Sc3Ge in Pnma by DFT-r2SCAN -> cell volume per atom 22 Å^3/atom
CaCO3 in P212121 by DFT-r2SCAN -> cell volume per atom 10 Å^3/atom; vs experiment: volume = 12.11 Å³/atom (diffraction)
CrMn2SiC in Cmcm by DFT-PBEsol -> cell volume per atom 10 Å^3/atom
ScMg2Si2 in C2/m by DFT-r2SCAN -> cell volume per atom 21 Å^3/atom
LaAg3Zn5 in Pnma, no spin by DFT-r2SCAN -> cell volume per atom 18 Å^3/atom
MgRu in C2221 by DFT-r2SCAN -> cell volume per atom 16 Å^3/atom
LaCr3 in C2/m by DFT-r2SCAN -> cell volume per atom 21 Å^3/atom
K3Ta2TcO8F in Cmmm by DFT-r2SCAN -> cell volume per atom 13 Å^3/atom
Na4Mg4Pb3 in Pmmm by DFT-r2SCAN -> cell volume per atom 28 Å^3/atom
CaAgCoF6 in Pmmm by r2SCAN+U -> cell volume per atom 16 Å^3/atom
ThVO4 in I41/a by DFT-HSE06 -> cell volume per atom 13 Å^3/atom
FeCN3H6S2 in C2/c by r2SCAN+rVV10 -> cell volume per atom 12 Å^3/atom
Tb2ScGe2 in P4/mbm by DFT-r2SCAN -> cell volume per atom 23 Å^3/atom
La2Zn3P4 in P21/m by r2SCAN+rVV10 -> cell volume per atom 20 Å^3/atom
AlO(NO3) in P-1 by r2SCAN+rVV10 -> cell volume per atom 11 Å^3/atom
Sr2Sc2O5 in Pbam by DFT-r2SCAN -> cell volume per atom 14 Å^3/atom
Na2CuCoSe2 in Pmma by DFT-r2SCAN -> cell volume per atom 18 Å^3/atom
CoGeS3 in C2221 by DFT-r2SCAN -> cell volume per atom 21 Å^3/atom
CuCrTiO4 in C2/m by r2SCAN+U -> cell volume per atom 12 Å^3/atom
ScHfGe2N5 in C2/m by DFT-r2SCAN -> cell volume per atom 14 Å^3/atom
LaRhAl4Si2 in R-3m by DFT-r2SCAN -> cell volume per atom 20 Å^3/atom
Zn4NiO5 in R3m by r2SCAN+U -> cell volume per atom 11 Å^3/atom
BiBeNiO4 in Pnma by r2SCAN+U -> cell volume per atom 12 Å^3/atom
Pd7Se2 in P21/c by DFT-r2SCAN -> cell volume per atom 16 Å^3/atom; vs experiment: volume = 15.46 Å³/atom (diffraction)